According to r2SCAN, CeGdN2 (space group R-3m) (remark: the magnetic order is undecided) has a largest atomic moment of 6.93 μB, a magnetisation of 1.17 T, a size of the spin polarisation at Fermi level of 63 % and a lead of parallel spins over the best other order of -2 meV per magnetic atom. According to r2SCAN, C15 NbCo2 (space group Fd-3m) has a largest atomic moment of 1.60 μB, a magnetisation of 1.00 T, a size of the spin polarisation at Fermi level of 5 % and a lead of parallel spins over the best other order of 66 meV per magnetic atom. According to r2SCAN, Pd8S (space group R-3m) (remark: the magnetic order is undecided) has a largest atomic moment of 0.29 μB, a magnetisation of 0.10 T, a size of the spin polarisation at Fermi level of 17 % and a lead of parallel spins over the best other order of 2 meV per magnetic atom. According to r2SCAN+rVV10, LiGdHg7Cd7Te8Se8 (space group P1) (remark: the magnetic order is undecided) has a largest atomic moment of 7.01 μB, a magnetisation of 0.08 T and a lead of parallel spins over the best other order of 0.0 meV per magnetic atom. At the r2SCAN level, Fe3Si (space group Pm-3m) shows a largest atomic moment of 2.65 μB, a magnetisation of 1.90 T, a size of the spin polarisation at Fermi level of 5 % and a lead of parallel spins over the best other order of 131 meV per magnetic atom. When Fe3Si (Cu2MnAl type, Fm-3m) is measured, the ordered moment is 2.15 μB (for Fe, Fe II site). When Fe3Si (Fm-3m) is measured, the saturation magnetisation is 1.24 T. According to r2SCAN, Sc3ZrN (space group Pm-3m) has a largest atomic moment of 1.26 μB, a magnetisation of 0.00 T, a size of the spin polarisation at Fermi level of 0.00 % and a lead of parallel spins over the best other order of -16 meV per magnetic atom. At the r2SCAN level, iota-phase Ce7O12 (remark: the magnetic order is undecided) shows a largest atomic moment of 0.58 μB, a magnetisation of 0.16 T, a size of the spin polarisation at Fermi level of 100 % and a lead of parallel spins over the best other order of 5 meV per magnetic atom. At the r2SCAN level, Na8GdGa6Ge5O24(CH4)(BH4) (space group P2) (remark: the magnetic order is undecided) shows a largest atomic moment of 6.79 μB, a magnetisation of 0.10 T and a lead of parallel spins over the best other order of 0.0 meV per magnetic atom. At the r2SCAN+rVV10 level, GdBi15Te16Se16 (space group P1) (remark: the magnetic order is undecided) shows a largest atomic moment of 7.00 μB, a magnetisation of 0.05 T and a lead of parallel spins over the best other order of 0.0 meV per magnetic atom. According to r2SCAN, Ni12Ga4B (space group Im-3m) has a largest atomic moment of 0.17 μB, a magnetisation of 0.07 T, a size of the spin polarisation at Fermi level of 65 % and a lead of parallel spins over the best other order of 5 meV per magnetic atom. At the r2SCAN level, Co2Ge3 (space group C2/c) (remark: the magnetic order is undecided) shows a largest atomic moment of 0.09 μB, a magnetisation of 0.02 T, a size of the spin polarisation at Fermi level of 40 % and a lead of parallel spins over the best other order of 1 meV per magnetic atom. According to r2SCAN, La3B3N (space group R3m) has a largest atomic moment of 0.12 μB, a magnetisation of 0.09 T and a size of the spin polarisation at Fermi level of 35 %. According to r2SCAN+rVV10, GdAg15Hg8CdGe7Te16Se16 (space group P1) (remark: the magnetic order is undecided) has a largest atomic moment of 6.99 μB, a magnetisation of 0.04 T and a lead of parallel spins over the best other order of 0.0 meV per magnetic atom. At the r2SCAN level, Bi4UNb10TcO36 (space group P-1) (remark: the magnetic order is undecided) shows a largest atomic moment of 1.60 μB, a magnetisation of 0.05 T and a lead of parallel spins over the best other order of 0.0 meV per magnetic atom. At the r2SCAN level, Heusler Co2FeGe (space group Fm-3m) shows a largest atomic moment of 3.12 μB, a magnetisation of 1.51 T and a size of the spin polarisation at Fermi level of 100 %. Measurements on it find a saturation moment per atom of 1.427 μB (polycrystal, 1.8 K, VSM). According to r2SCAN+U, Mg8Co3Mn3O16 (space group C2/m) has a largest atomic moment of 4.20 μB, a magnetisation of 0.31 T and a lead of parallel spins over the best other order of -10 meV per magnetic atom. According to r2SCAN+U+rVV10, Ca2CuO2I2 (space group P4/mnc) has a largest atomic moment of 0.59 μB, a magnetisation of 0.00 T and a lead of parallel spins over the best other order of -172 meV per magnetic atom. According to r2SCAN, Rh6Pt26C (space group Pm-3m) has a largest atomic moment of 0.68 μB, a magnetisation of 0.32 T, a size of the spin polarisation at Fermi level of 12 % and a lead of parallel spins over the best other order of 11 meV per magnetic atom. At the r2SCAN+rVV10 level, Ag4Co3ReTe16 (space group P-1) (remark: the magnetic order is undecided) shows a largest atomic moment of 0.79 μB, a magnetisation of 0.01 T and a size of the spin polarisation at Fermi level of 18 %. According to r2SCAN, KCuNi2O6 (space group Cmcm) (remark: the magnetic order is undecided) has a largest atomic moment of 0.99 μB, a magnetisation of 0.18 T and a lead of parallel spins over the best other order of -4 meV per magnetic atom. According to r2SCAN+rVV10, La2Sn (space group I4/mmm) has a largest atomic moment of 0.11 μB, a magnetisation of 0.00 T, a size of the spin polarisation at Fermi level of 0.00 % and a lead of parallel spins over the best other order of -10 meV per magnetic atom. According to r2SCAN+U, Y7Cu16TaO32 (space group P2) (remark: the magnetic order is undecided) has a largest atomic moment of 0.61 μB, a magnetisation of 0.19 T, a size of the spin polarisation at Fermi level of 100 % and a lead of parallel spins over the best other order of 0.0 meV per magnetic atom. According to r2SCAN, Mn4GaAlC2 (space group P-6m2) has a largest atomic moment of 2.41 μB, a magnetisation of 0.00 T, a size of the spin polarisation at Fermi level of 0.00 % and a lead of parallel spins over the best other order of -26 meV per magnetic atom. According to r2SCAN, LiCu3Ti4O12 (space group Im-3) has a largest atomic moment of 0.64 μB and a size of the spin polarisation at Fermi level of 0.00 %.